Calculated properties

| crystal | space group | theory | result | experimental value |
|---|---|---|---|---|
| rhombohedral Pt3Sn4 | R-3m | r²SCAN | electron-phonon coupling strength 0.44; percentage of the electron-phonon coupling constant λ from the three lowest branches 41 %; superconducting transition temperature 0.28 K; anisotropic superconducting transition temperature 0.33 K; critical temperature Tc estimated with McMillan's equation 0.34 K; superconducting transition temperature from the Allen–Dynes formula 0.34 K | - |
| LaPtAgAl2 | P4/nmm | PBEsol + spin-orbit coupling | electron-phonon coupling strength 0.51; percentage of the electron-phonon coupling constant λ from the three lowest branches 31 %; superconducting transition temperature 0.86 K; anisotropic superconducting transition temperature 0.86 K; critical temperature Tc estimated with McMillan's equation 1.0 K; superconducting transition temperature from the Allen–Dynes formula 1.0 K | - |
| orthorhombic SrPtIn2 | Cmcm | r²SCAN | electron-phonon coupling strength 0.33; percentage of the electron-phonon coupling constant λ from the three lowest branches 27 %; superconducting transition temperature 0.00 K; anisotropic superconducting transition temperature 0.00 K; γ (with electron-phonon mass enhancement) 5.1 mJ/(K² mol of formula units); DOS at EF summed over both spin channels 0.40 per eV per atom | - |
| tetragonal La2PtAuAl6 | P4mm | r²SCAN | electron-phonon coupling strength 0.42; percentage of the electron-phonon coupling constant λ from the three lowest branches 16 %; superconducting transition temperature 0.40 K; anisotropic superconducting transition temperature 0.48 K; critical temperature Tc estimated with McMillan's equation 0.49 K; superconducting transition temperature from the Allen–Dynes formula 0.50 K | - |
| Hf3C2N | Immm | PBEsol + spin-orbit coupling | electron-phonon coupling strength 0.34; percentage of the electron-phonon coupling constant λ from the three lowest branches 17 %; superconducting transition temperature 0.14 K; anisotropic superconducting transition temperature 0.14 K; critical temperature Tc estimated with McMillan's equation 0.19 K; superconducting transition temperature from the Allen–Dynes formula 0.19 K | - |
| rhombohedral Ti2CN | R-3m | r²SCAN | electron-phonon coupling strength 0.46; percentage of the electron-phonon coupling constant λ from the three lowest branches 33 %; superconducting transition temperature 2.0 K; anisotropic superconducting transition temperature 2.4 K; critical temperature Tc estimated with McMillan's equation 2.3 K; superconducting transition temperature from the Allen–Dynes formula 2.3 K | - |
| tetragonal Rh2MnSb | - | PBEsol | EPC constant λ for minority-spin electrons 0.46; minority-spin transport electron-phonon coupling constant 0.56 | - |
| tetragonal ordered Zr3In0.25Al0.75 | P4/mmm | r²SCAN | electron-phonon coupling strength 0.45; percentage of the electron-phonon coupling constant λ from the three lowest branches 10 %; superconducting transition temperature 0.73 K; anisotropic superconducting transition temperature 0.72 K; critical temperature Tc estimated with McMillan's equation 0.81 K; superconducting transition temperature from the Allen–Dynes formula 0.82 K | - |
| HfGe2 | Cmcm | PBEsol + spin-orbit coupling | electron-phonon coupling strength 0.35; percentage of the electron-phonon coupling constant λ from the three lowest branches 20 %; superconducting transition temperature 0.00 K; anisotropic superconducting transition temperature 0.11 K; γ (with electron-phonon mass enhancement) 2.9 mJ/(K² mol of formula units); DOS at EF summed over both spin channels 0.30 per eV per atom | superconducting temperature 2.2 K |
| cubic Mo6AlGe | Pm-3 | r²SCAN | electron-phonon coupling strength 0.48; percentage of the electron-phonon coupling constant λ from the three lowest branches 12 %; superconducting transition temperature 1.4 K; anisotropic superconducting transition temperature 1.7 K; critical temperature Tc estimated with McMillan's equation 1.6 K; superconducting transition temperature from the Allen–Dynes formula 1.6 K | - |
| HfPdGa | P-62c | PBEsol + spin-orbit coupling | electron-phonon coupling strength 0.50; percentage of the electron-phonon coupling constant λ from the three lowest branches 37 %; superconducting transition temperature 0.65 K; anisotropic superconducting transition temperature 0.71 K; critical temperature Tc estimated with McMillan's equation 0.77 K; superconducting transition temperature from the Allen–Dynes formula 0.79 K | - |
| Sc2SbSe | Pmmn | r²SCAN | electron-phonon coupling strength 0.21; percentage of the electron-phonon coupling constant λ from the three lowest branches 10 %; superconducting transition temperature 0.00 K; anisotropic superconducting transition temperature 0.00 K; γ (with electron-phonon mass enhancement) 4.9 mJ/(K² mol of formula units); DOS at EF summed over both spin channels 0.43 per eV per atom | - |
| half-Heusler MgCuSb | F-43m | r²SCAN | electron-phonon coupling strength 0.11; percentage of the electron-phonon coupling constant λ from the three lowest branches 57 %; superconducting transition temperature 0.00 K; anisotropic superconducting transition temperature 0.00 K; γ (with electron-phonon mass enhancement) 0.84 mJ/(K² mol of formula units); DOS at EF summed over both spin channels 0.11 per eV per atom | - |
| Ru5PdAl6 | Immm | r²SCAN | electron-phonon coupling strength 0.28; percentage of the electron-phonon coupling constant λ from the three lowest branches 14 %; superconducting transition temperature 0.00 K; anisotropic superconducting transition temperature 0.00 K; γ (with electron-phonon mass enhancement) 23 mJ/(K² mol of formula units); DOS at EF summed over both spin channels 0.64 per eV per atom | - |
| L12 ScGa3 | Pm-3m | r²SCAN | electron-phonon coupling strength 0.57; percentage of the electron-phonon coupling constant λ from the three lowest branches 31 %; superconducting transition temperature 2.3 K; anisotropic superconducting transition temperature 2.3 K; critical temperature Tc estimated with McMillan's equation 2.6 K; superconducting transition temperature from the Allen–Dynes formula 2.7 K | electron–phonon coupling constant 0.45 (by McMillan's formula, inverted McMillan formula from Tc and the Debye temperature), superconducting temperature 2.1 K (give or take 0.2, by magnetisation, heat capacity and resistivity, on a single crystal) |
| orthorhombic ZrZnGaAl | Pmmm | r²SCAN | electron-phonon coupling strength 0.19; percentage of the electron-phonon coupling constant λ from the three lowest branches 25 %; superconducting transition temperature 0.00 K; anisotropic superconducting transition temperature 0.00 K; γ (with electron-phonon mass enhancement) 2.5 mJ/(K² mol of formula units); DOS at EF summed over both spin channels 0.22 per eV per atom | - |
| orthorhombic YNiC2 | Amm2 | r²SCAN | electron-phonon coupling strength 0.52; percentage of the electron-phonon coupling constant λ from the three lowest branches 47 %; superconducting transition temperature 2.1 K; anisotropic superconducting transition temperature 2.1 K; critical temperature Tc estimated with McMillan's equation 2.6 K; superconducting transition temperature from the Allen–Dynes formula 2.7 K | - |
| hexagonal ordered ScSe0.25S0.75 | P63/mmc | r²SCAN | electron-phonon coupling strength 0.37; percentage of the electron-phonon coupling constant λ from the three lowest branches 15 %; superconducting transition temperature 0.19 K; anisotropic superconducting transition temperature 0.22 K; critical temperature Tc estimated with McMillan's equation 0.21 K; superconducting transition temperature from the Allen–Dynes formula 0.22 K | - |
| α-TiAu | - | PBEsol + spin-orbit coupling | electron-phonon coupling strength 0.24; percentage of the electron-phonon coupling constant λ from the three lowest branches 38 %; superconducting transition temperature 0.00 K; anisotropic superconducting transition temperature 0.00 K; γ (with electron-phonon mass enhancement) 3.1 mJ/(K² mol of formula units); DOS at EF summed over both spin channels 0.52 per eV per atom | - |
| cubic La4Rh7Bi6 | Im-3m | r²SCAN | electron-phonon coupling strength 0.53; percentage of the electron-phonon coupling constant λ from the three lowest branches 10 %; superconducting transition temperature 0.90 K; anisotropic superconducting transition temperature 1.0 K; critical temperature Tc estimated with McMillan's equation 1.0 K; superconducting transition temperature from the Allen–Dynes formula 1.0 K | - |
| B2 WMo | - | PBEsol + spin-orbit coupling | electron-phonon coupling strength 0.34; percentage of the electron-phonon coupling constant λ from the three lowest branches 42 %; superconducting transition temperature 0.00 K; anisotropic superconducting transition temperature 0.14 K; γ (with electron-phonon mass enhancement) 3.3 mJ/(K² mol of formula units); DOS at EF summed over both spin channels 0.53 per eV per atom | - |
| MnB | Cmcm | PBEsol | EPC constant λ for minority-spin electrons 0.42; minority-spin transport electron-phonon coupling constant 0.42 | - |
| orthorhombic Zr3SiC | Cmcm | r²SCAN | electron-phonon coupling strength 0.39; percentage of the electron-phonon coupling constant λ from the three lowest branches 18 %; superconducting transition temperature 0.36 K; anisotropic superconducting transition temperature 0.37 K; critical temperature Tc estimated with McMillan's equation 0.41 K; superconducting transition temperature from the Allen–Dynes formula 0.42 K | - |
| tetragonal Fe2B | I4/mcm | PBEsol | EPC constant λ for minority-spin electrons 0.66; minority-spin transport electron-phonon coupling constant 0.70 | - |
| tetragonal Mg4In2N | I41/amd | r²SCAN | electron-phonon coupling strength 0.16; percentage of the electron-phonon coupling constant λ from the three lowest branches 11 %; superconducting transition temperature 0.00 K; anisotropic superconducting transition temperature 0.00 K; γ (with electron-phonon mass enhancement) 2.6 mJ/(K² mol of formula units); DOS at EF summed over both spin channels 0.14 per eV per atom | - |
| tetragonal dihafnium silicide | I4/mcm | PBEsol + spin-orbit coupling | electron-phonon coupling strength 0.24; percentage of the electron-phonon coupling constant λ from the three lowest branches 17 %; superconducting transition temperature 0.00 K; anisotropic superconducting transition temperature 0.00 K; γ (with electron-phonon mass enhancement) 3.9 mJ/(K² mol of formula units); DOS at EF summed over both spin channels 0.44 per eV per atom | - |
| tetragonal ordered Zr0.5Ti0.5N | P4/mmm | r²SCAN | electron-phonon coupling strength 1.05; percentage of the electron-phonon coupling constant λ from the three lowest branches 60 %; superconducting transition temperature 17 K; anisotropic superconducting transition temperature 18 K; critical temperature Tc estimated with McMillan's equation 18 K; superconducting transition temperature from the Allen–Dynes formula 19 K | - |
| Ca2RhAgN | P4/mmm | r²SCAN | electron-phonon coupling strength 0.18; percentage of the electron-phonon coupling constant λ from the three lowest branches 31 %; superconducting transition temperature 0.00 K; anisotropic superconducting transition temperature 0.00 K; γ (with electron-phonon mass enhancement) 5.4 mJ/(K² mol of formula units); DOS at EF summed over both spin channels 0.39 per eV per atom | - |
| tetragonal DyAu2Si2 | I4/mmm | r²SCAN | electron-phonon coupling strength 0.41; percentage of the electron-phonon coupling constant λ from the three lowest branches 28 %; superconducting Tc without 4f moments 0.23 K; Tc (anisotropic gap, no 4f moments) 0.26 K; McMillan superconducting critical temperature in the absence of 4f moments 0.28 K; Tc (Allen-Dynes, no 4f moments) 0.29 K | - |
| rhombohedral PdPt2Sn4 | R-3m | r²SCAN | electron-phonon coupling strength 0.40; percentage of the electron-phonon coupling constant λ from the three lowest branches 36 %; superconducting transition temperature 0.18 K; anisotropic superconducting transition temperature 0.20 K; critical temperature Tc estimated with McMillan's equation 0.21 K; superconducting transition temperature from the Allen–Dynes formula 0.22 K | - |
| antiperovskite Fe3RhN | - | PBEsol | EPC constant λ for minority-spin electrons 0.82; minority-spin transport electron-phonon coupling constant 0.85 | - |
| tetragonal Pr2Ni2In | P4/mbm | r²SCAN | electron-phonon coupling strength 0.52; percentage of the electron-phonon coupling constant λ from the three lowest branches 16 %; superconducting Tc without 4f moments 0.99 K; Tc (anisotropic gap, no 4f moments) 1.0 K; McMillan superconducting critical temperature in the absence of 4f moments 1.1 K; Tc (Allen-Dynes, no 4f moments) 1.1 K | - |